First-principles data

At the r2SCAN meta-GGA level, YPb3 (space group Pm-3m) (remark: doubtful) shows a N(E) within ~0.2 eV of EF of 0.496 states/eV per atom and a mean Fermi velocity ⟨vF⟩ of 6.599 10⁵ m/s.
According to GGA-PBEsol, InBP2 (space group P3m1) has a N(E) within ~0.2 eV of EF of 0.141 states/eV per atom, a GH of 42.90 GPa, a Hill Young's modulus EH of 110.7 GPa, an elastic stiffness coefficient c11 of 123.2 GPa, an elastic stiffness coefficient c12 of 52.86 GPa and an elastic stiffness coefficient c13 of 54.96 GPa.
According to PW91, A15 Ti₃Sb has a N(E) within ~0.2 eV of EF of 1.624 states/eV per atom.
According to LDA+SOC, MoAg (space group #51) has a N(E) within ~0.2 eV of EF of 0.828 states/eV per atom and a mean Fermi velocity ⟨vF⟩ of 3.835 10⁵ m/s.
According to GGA-PBEsol, RuVN2 (space group P-6m2) has a N(E) within ~0.2 eV of EF of 0.709 states/eV per atom, a mean Fermi velocity ⟨vF⟩ of 3.290 10⁵ m/s, an intraband plasma frequency ωp (isotropic average) of 5.114 eV, a Drude ħω_p (ab-plane component) of 4.947 eV, a c-axis Drude plasma frequency of 5.433 eV and a product of resistivity and electron mean free path, averaged over directions of 7.167 10⁻¹⁶ Ω m².
At the r2SCAN meta-GGA level, Be₂Ge (space group #225) shows a N(E) within ~0.2 eV of EF of 0.077 states/eV per atom.
According to r2SCAN meta-GGA, Ir (iridium) (-3% biaxial strain in the (001) plane) has a N(E) within ~0.2 eV of EF of 0.837 states/eV per atom, a mean Fermi velocity ⟨vF⟩ of 8.576 10⁵ m/s, an intraband plasma frequency ωp (isotropic average) of 11.23 eV, a Drude ħω_p (ab-plane component) of 11.06 eV, a c-axis Drude plasma frequency of 11.55 eV and a product of resistivity and electron mean free path, averaged over directions of 3.597 10⁻¹⁶ Ω m². When Ir (Fm-3m) is measured, the product of resistivity and mean free path is 3.8 10⁻¹⁶ Ω m² (film, 295 K, by Fuchs' model, Fuchs-Sondheimer fit of resistivity against thickness).
According to r2SCAN meta-GGA, rock salt scandium monoarsenide (-1.2% biaxial strain in the (001) plane) has a N(E) within ~0.2 eV of EF of 0.109 states/eV per atom, an intraband plasma frequency ωp (isotropic average) of 2.673 eV, a Drude ħω_p (ab-plane component) of 2.692 eV, a c-axis Drude plasma frequency of 2.635 eV, a product of resistivity and electron mean free path, averaged over directions of 51.01 10⁻¹⁶ Ω m² and an in-plane ρλ product of 50.49 10⁻¹⁶ Ω m².
At the vdW-DF-cx level, CoTe (cobalt monotelluride) (space group #194) (remark: doubtful) shows a N(E) within ~0.2 eV of EF of 0.894 states/eV per atom and a mean Fermi velocity ⟨vF⟩ of 3.048 10⁵ m/s.
According to GGA-PBEsol, IrPdSi₂ (space group #123) has a N(E) within ~0.2 eV of EF of 0.633 states/eV per atom and a mean Fermi velocity ⟨vF⟩ of 5.045 10⁵ m/s.
At the DFT-LDA level, Al (aluminium) (at 10 GPa) shows a N(E) within ~0.2 eV of EF of 0.364 states/eV per atom, a mean Fermi velocity ⟨vF⟩ of 14.71 10⁵ m/s, an intraband plasma frequency ωp (isotropic average) of 12.48 eV and a product of resistivity and electron mean free path, averaged over directions of 4.965 10⁻¹⁶ Ω m². As measured, Al (Fm-3m) at ambient pressure has a plasma energy of 14.76 eV (Drude parameter) and a product of resistivity and mean free path of 7.6 10⁻¹⁶ Ω m² (single crystal, by Fuchs' model, residual resistivity against thickness).
According to GGA-PBE, hexagonal close-packed lutecium has a N(E) within ~0.2 eV of EF of 1.703 states/eV per atom and a mean Fermi velocity ⟨vF⟩ of 3.039 10⁵ m/s.
According to GGA-PBEsol, AuCd-type MoPt has a N(E) within ~0.2 eV of EF of 0.717 states/eV per atom, a mean Fermi velocity ⟨vF⟩ of 3.781 10⁵ m/s, an intraband plasma frequency ωp (isotropic average) of 5.112 eV and a product of resistivity and electron mean free path, averaged over directions of 9.068 10⁻¹⁶ Ω m².
According to DFT-LDA, B19 WIr (-0.75% biaxial strain in the (001) plane) has a N(E) within ~0.2 eV of EF of 0.615 states/eV per atom and a mean Fermi velocity ⟨vF⟩ of 5.876 10⁵ m/s.
According to DFT-LDA, A15 Mo₃Al (space group #223) has a N(E) within ~0.2 eV of EF of 0.403 states/eV per atom.
At the GGA-PBEsol level, Pt₂CuAg (space group #123) shows a N(E) within ~0.2 eV of EF of 0.864 states/eV per atom, a mean Fermi velocity ⟨vF⟩ of 3.985 10⁵ m/s, a GH of 53.15 GPa, a Hill Young's modulus EH of 146.8 GPa, an elastic stiffness coefficient c11 of 257.6 GPa and an elastic stiffness coefficient c12 of 203.2 GPa.